Calculated properties

- wurtzite SiGe [P63mc]: GFN1-xTB (tight binding) elastic modulus C44 29.89 GPa, VRH Poisson's ratio 0.284, HV (empirical estimate) 5.757 GPa, isotropic aggregate VP 5.918 km s⁻¹, transverse wave speed cT in a polycrystalline solid 3.249 km s⁻¹, Debye temperature (elastic) 378.4 K
- TaSbRh6 [P4/mmm, no. 123], -2.4% strain applied along the [110] axis: DFT-r2SCAN density of states N(E) averaged over approximately EF ± 0.2 eV 0.571 states/eV per atom, total energy per atom referenced to zero strain 10.59 meV/atom, uniaxial stress σ (positive in tension) -9.926 GPa
- Sc6Ru4FeCo [P4/mmm], +2% uniaxial strain along [100]: DFT-r2SCAN (remark: doubtful) total energy per atom referenced to zero strain 5.480 meV/atom, uniaxial stress σ (positive in tension) 2.056 GPa
- Al2In6Ba [P4/mmm, no. 123]: DFT-r2SCAN volume per atom 26.7 Å^3/atom
- Nb4Pd4Si3Ge [Pm], -1.2% uniaxial strain along [010]: DFT-r2SCAN longest Pd–neighbour distance in the first coordination sphere 3.140 angstrom, mean ε_trans 0.505 %
- FeS2I [C2/m], +1.5% biaxial strain in the (001) plane: GAM density of states N(E) averaged over approximately EF ± 0.4 eV 0.932 states/eV per atom, maximum site-projected spin moment 1.382 μ_B
- antiperovskite Co3FeN: DFT (LDA) (remark: without LO-TO splitting) highest optical phonon frequency at Γ 682 1/cm
- In4AlPSb4 [R3m]: LAK computed energy band gap 0.00 eV
- PtFeSi [P63/mmc, no. 194]: PET-OMat-S (machine-learned potential) wavenumber of the lowest-lying optical phonon at the Brillouin zone centre (negative if imaginary) -41.82 1/cm
- Mg2PN3 [Cmc21, no. 36], -0.75% strain applied along the [001] axis: RS-DDH strong optical absorption onset E_onset at 10 μm⁻¹ 7.017 eV, power reflection coefficient at 589 nm 9.853 %, optical constant n at 589 nm 1.915, optical extinction coefficient at a wavelength of 589 nm 0.000, optical constant n at 193 nm 2.318, optical extinction coefficient at a wavelength of 193 nm 0.002
- GaTiBr6 [R-3, no. 148]: DFT (LDA) wavenumber of the lowest-lying optical phonon at the Brillouin zone centre (negative if imaginary) 62.64 1/cm
- Cr3Fe5 [Cmmm], +2% biaxial strain in the (001) plane, other dimensions held: DFT-r2SCAN (remark: doubtful) density of states N(E) averaged over approximately EF ± 0.2 eV 0.816 states/eV per atom, spin polarization near the Fermi level -35.98 %, maximum site-projected spin moment 2.766 μ_B
- TiTaCa2O6 [R3, no. 146]: DFT-PBEsol density 5.752 g/cm³, mean NN distance 2.051 angstrom, lattice constant a 5.503 angstrom, lattice constant c 13.37 angstrom, ⟨dNN⟩ (Ti site, 6-fold coordination) 1.977 angstrom
- Zr3O5 [C2/c, no. 15]: MACE-MPA-0 (machine-learned potential) volume per atom 13.4 Å^3/atom
- VTiTaB3 [Imm2], on the lattice of VTiTaC3: DFT-r2SCAN density of states N(E) averaged over approximately EF ± 0.2 eV 0.234 states/eV per atom
- tetradymite (Bi2Te2S): DFT (LDA) computed energy band gap 0.23 eV [experiment: band gap = 0.22 eV (polycrystal, from the Seebeck coefficient against temperature)]